DFT results

r²SCAN+rVV10 predicts that Li4Hg29Mn2Se32 (Cmm2) (remark: the magnetic order is undecided) has a largest site-resolved magnetic moment of 4.25 Bohr magnetons, a magnetization of 0.00 T and a magnitude of the spin polarisation P at the Fermi energy of 0.00 %.
DFT-r2SCAN gives Tc3Co (P63/mmc) (remark: the magnetic order is undecided) a largest site-resolved magnetic moment of 0.92 Bohr magnetons, a magnetization of 0.13 T, a magnitude of the spin polarisation P at the Fermi energy of 44 % and a magnetic energy difference ΔE = E_other − EFM (lowest-energy other order) of 1 meV per magnetic atom.
r²SCAN+U+rVV10 predicts that La2Cu(SeO3)4 (P21/c) has a largest site-resolved magnetic moment of 0.70 Bohr magnetons, a magnetization of 0.00 T and a magnetic energy difference ΔE = E_other − EFM (lowest-energy other order) of -1 meV per magnetic atom.
DFT-r2SCAN predicts that Mn40Fe15P (P1) has a largest site-resolved magnetic moment of 3.81 Bohr magnetons, a magnetization of 0.00 T and a magnitude of the spin polarisation P at the Fermi energy of 0.00 %.
r²SCAN+U gives NiMnGe2O6 (R-3) a largest site-resolved magnetic moment of 4.15 Bohr magnetons, a magnetization of 0.00 T and a magnetic energy difference ΔE = E_other − EFM (lowest-energy other order) of -24 meV per magnetic atom.
DFT-r2SCAN predicts that WMn4Sb4 (I4/m) has a largest site-resolved magnetic moment of 3.62 Bohr magnetons, a magnetization of 0.00 T, a magnitude of the spin polarisation P at the Fermi energy of 0.00 % and a magnetic energy difference ΔE = E_other − EFM (lowest-energy other order) of -35 meV per magnetic atom.
r²SCAN+U gives O3-potassium chromite a largest site-resolved magnetic moment of 2.49 Bohr magnetons, a magnetization of 0.00 T and a magnetic energy difference ΔE = E_other − EFM (lowest-energy other order) of -2 meV per magnetic atom.
DFT-r2SCAN gives ZrNi3Ga2 (P63/mmc) (remark: the magnetic order is undecided) a largest site-resolved magnetic moment of 0.24 Bohr magnetons, a magnetization of 0.00 T, a magnitude of the spin polarisation P at the Fermi energy of 0.00 % and a magnetic energy difference ΔE = E_other − EFM (lowest-energy other order) of -2 meV per magnetic atom.
r²SCAN+U gives LaMn2AuTe2O12 (P-1) a largest site-resolved magnetic moment of 3.25 Bohr magnetons, a magnetization of 0.00 T and a magnetic energy difference ΔE = E_other − EFM (lowest-energy other order) of -8 meV per magnetic atom.
DFT-r2SCAN gives CoNiBeSi (P21) a largest site-resolved magnetic moment of 0.93 Bohr magnetons, a magnetization of 0.30 T, a magnitude of the spin polarisation P at the Fermi energy of 15 % and a magnetic energy difference ΔE = E_other − EFM (lowest-energy other order) of 20 meV per magnetic atom.
r²SCAN+U+rVV10 gives cobalt chromate (CoCrO4) (P622) a largest site-resolved magnetic moment of 2.46 Bohr magnetons, a magnetization of 0.00 T and a magnetic energy difference ΔE = E_other − EFM (lowest-energy other order) of -14 meV per magnetic atom.
DFT-r2SCAN predicts that NiVO3 (P-1) has a largest site-resolved magnetic moment of 1.55 Bohr magnetons, a magnetization of 0.00 T and a magnetic energy difference ΔE = E_other − EFM (lowest-energy other order) of -53 meV per magnetic atom.
DFT-r2SCAN gives TiFe2Co2Ni (P4/nmm) a largest site-resolved magnetic moment of 3.11 Bohr magnetons, a magnetization of 0.08 T, a magnitude of the spin polarisation P at the Fermi energy of 7 % and a magnetic energy difference ΔE = E_other − EFM (lowest-energy other order) of -8 meV per magnetic atom.
DFT-r2SCAN gives Mn8Ir9Au5Al4 (P4/mmm) a largest site-resolved magnetic moment of 3.93 Bohr magnetons, a magnetization of 0.00 T, a magnitude of the spin polarisation P at the Fermi energy of 0.00 % and a magnetic energy difference ΔE = E_other − EFM (lowest-energy other order) of -105 meV per magnetic atom.
r²SCAN+U predicts that cubic copper oxyselenite has a largest site-resolved magnetic moment of 0.69 Bohr magnetons, a magnetization of 0.13 T and a magnetic energy difference ΔE = E_other − EFM (lowest-energy other order) of -11 meV per magnetic atom. When it is measured, the ordered moment is 0.61 μB (for Cu, total ordered moment per Cu, two-sublattice ferrimagnetic model, neutron powder diffraction) and the net moment is 0.143 μB/atom (at 2 K, by SQUID magnetometry, on a single crystal).
DFT-HSE06 gives Ni3InBi (Pnma) a largest site-resolved magnetic moment of 0.12 Bohr magnetons and a magnetization of 0.03 T.